- cubic TaN(100) on cubic HfO2(111): r²SCAN+rVV10 (remark: this method failed a lab check: work of separation) work of separation 1.89 J/m²
- hexagonal MoS2(0001) on orthorhombic Al4CO4(010): r²SCAN+rVV10 work of separation 0.244 J/m², shortest distance across 2.97 Å, interface dipole 0.194 eV
- Fm-3m SrS(100) on F-43m InAs(100): r²SCAN+rVV10 work of separation 0.712 J/m², shortest distance across 2.70 Å, interface dipole -1.43 eV
- film of cubic PbF2(111) on rhombohedral Al2O3(0001): r²SCAN+rVV10 with HSE06 band edges valence offset (film less substrate) -0.300 eV, conduction offset (film less substrate) -3.07 eV
- cubic Laves phase NdPt2(110)/cubic GaP(110) stack: r²SCAN+rVV10 with HSE06 band edges (remark: this method failed a lab check: a barrier's change between two metals on one substrate; 4f levels left out) electron barrier 1.31 eV, hole barrier 0.904 eV
- interface of InGaAs (56.25% In) with In0.1875Ga0.8125As0.625Sb0.375, strained to InP (001): HSE06 with spin–orbit coupling electron barrier from the first layer into the second 0.303 eV, hole barrier from the first layer into the second -0.353 eV, calculated first layer's gap 0.601 eV, calculated second layer's gap 0.552 eV
- weberite-type Ca2Sb2O7: r²SCAN volume 12.7 Å³/atom [observed: Ca2Sb2O7 (Fd-3m): volume 12.27 Å³/atom (diffraction)]
- In0.6875Ga0.3125As/In0.25Al0.75As0.6875Sb0.3125 on InP(001): HSE06 with spin–orbit coupling electron barrier from the first layer into the second 1.04 eV, hole barrier from the first layer into the second 0.0521 eV, calculated first layer's gap 0.477 eV, calculated second layer's gap 1.57 eV
- cubic TmMg(110) on cubic CoSi2(110): r²SCAN+rVV10 work of separation 3.90 J/m², shortest distance across 2.66 Å, contact potential -1.19 eV
- cubic V3Sn(100) on NaCl-type NaH(100): r²SCAN+rVV10 (remark: this method failed a lab check: work of separation) work of separation 1.19 J/m²
- SiH on BiTeCl: HSE06 with r²SCAN's spin-orbit shift (remark: unreliable, as it has next to no gap) calculated upper sheet's gap 2.91 eV
- interface of CdTe with Zn0.4375Cd0.0625Mg0.5Te, strained to CdTe (001): HSE06 with spin–orbit coupling electron barrier from the first layer into the second 0.625 eV, hole barrier from the first layer into the second 0.224 eV, calculated first layer's gap 1.27 eV, calculated second layer's gap 2.11 eV
- hexagonal MnSb(10-10)/cubic NaBr(110) stack: r²SCAN+rVV10 with HSE06 band edges (remark: this method failed a lab check: a barrier's change between two metals on one substrate) electron barrier 2.05 eV, hole barrier 3.29 eV
- Os3Ta on amorphous ZrO2: r²SCAN (remark: a learned potential made the glass) work function of the parted electrode 4.49 eV, unrelaxed work of separation 3.30 J/m²
- 2D heterostructure ZrSeS/Mo0.25W0.75S2: HSE06 with r²SCAN's spin-orbit shift calculated lower sheet's gap 2.05 eV, calculated upper sheet's gap 1.38 eV
- interface of InGaAs (81.25% In) with In0.0625Al0.9375As0.625Sb0.375, strained to InAs (001): HSE06 with spin–orbit coupling electron barrier from the first layer into the second 1.01 eV, hole barrier from the first layer into the second 0.0297 eV, calculated first layer's gap 0.262 eV, calculated second layer's gap 1.30 eV
- cubic NaF(100) on chalcopyrite AgInTe2(001): r²SCAN+rVV10 work of separation 0.128 J/m², shortest distance across 2.90 Å, interface dipole -0.486 eV
- film of rhombohedral BaSnF6(10-10) on orthorhombic GeAsSe(001): r²SCAN+rVV10 with HSE06 band edges valence offset (film less substrate) -5.09 eV, conduction offset (film less substrate) 0.387 eV
- monoclinic Ti5SnN (C2/m): r²SCAN magnetic moment 0.00 μB/atom
- film of HfO2(011) [Pbca] on hexagonal GaN(11-20): r²SCAN+rVV10 with HSE06 band edges valence offset (film less substrate) -1.68 eV, conduction offset (film less substrate) 1.13 eV [observed: the interface of GaN with HfO2: valence band offset 0.3 eV (in size), conduction band offset 0.9 eV (HfO2's edge is the higher, PEALD HfO2, XPS)]
- film of α-GaF3(01-12) on rhombohedral InBO3(10-11): r²SCAN+rVV10 with HSE06 band edges valence offset (film less substrate) -3.28 eV, conduction offset (film less substrate) -0.275 eV
- tetragonal YGa2 (I41/amd): r²SCAN shear modulus 56 GPa, Young's modulus 138 GPa
- ε-TaN (P-62m): r²SCAN work of adhesion to Ni(111) by r2SCAN 3.51 J/m²
- orthorhombic Ta6CN2 (Pbcn): r²SCAN+rVV10 magnetic moment 0.00 μB/atom